Calculated properties

| crystal | space group | system | method | remark | cell volume per atom [A^3/atom] | expt. |
|---|---|---|---|---|---|---|
| cubic WMo2 | Fd-3m | - | optB86b-vdW | - | 16 | - |
| 4H-SnS2 | P63mc | biaxially strained by +1% in the (0001) plane | r2SCAN+D3(BJ) | - | 23 | - |
| InF3 | R-3c | - | LDA | doubtful: it relaxed to a cell whose proportions differ from the given one's by over 8% | 13 | volume 15.19 Å³/atom (diffraction) |
| orthorhombic SnHf3O8 | Immm | - | PET-OMat-S (machine-learned potential) | - | 13 | - |
| AsSb3Se4Te2 | Pm | - | LDA | - | 26 | - |
| TiS2 | I41/amd | - | GGA-PBEsol | - | 19 | TiS2 (C2/m): volume 39.12 Å³/atom (diffraction) |
| monoclinic La2RuAg | P21/m | - | vdW-DF-C09 | - | 25 | - |
| monoclinic In2Ga2Se3Te | Cm | biaxially strained by -1% in the (100) plane | r2SCAN+D3(BJ) | - | 28 | - |
| cubic Ta6AlGe | Pm-3 | - | r²SCAN | - | 17 | - |
| orthorhombic MgZr3Cu2NiAl2 | Amm2 | - | HSE | - | 17 | - |
| Rb2AgCuTe2 | P-6m2 | - | PET-MAD-S 1.6+D3(BJ) (machine-learned potential) | - | 32 | - |
| tetragonal Hf2RuZn | P4/mmm | - | optB88-vdW | - | 17 | - |
| CaCu2S2 | P-3m1 | - | PBEsol+D3 | - | 16 | - |
| MgCd4Se5 | R3m | - | AM05 | - | 29 | - |
| tetragonal FeCo2Pt | P4/mmm | - | mBEEF | - | 12 | - |
| orthorhombic TaO2F | Imma | - | SevenNet-0 (machine-learned potential) | - | 16 | - |
| RbKSeS | P3m1 | - | MACE-MPA-0 (machine-learned potential) | - | 36 | - |
| triclinic Li2InAlSeS3 | P1 | biaxially strained by -1.6% in the (001) plane | HSE | - | 22 | - |
| rhombohedral KLaIn2Br6 | R3 | - | r2SCAN+rVV10 | - | 38 | - |
| orthorhombic Mg3GeO | Imma | - | HSE | - | 15 | - |
| NbNi2Si2 | I4/mmm | - | LDA | - | 12 | - |
| hexagonal Be3As2 | P63/mmc | - | LDA | - | 15 | - |
| GeTiO4 | Cc | -2% biaxial strain in the (100) plane | SevenNet-0 (machine-learned potential) | - | 21 | - |
| orthorhombic Al5Sb3Se3 | Pmm2 | - | PBE0 | - | 28 | - |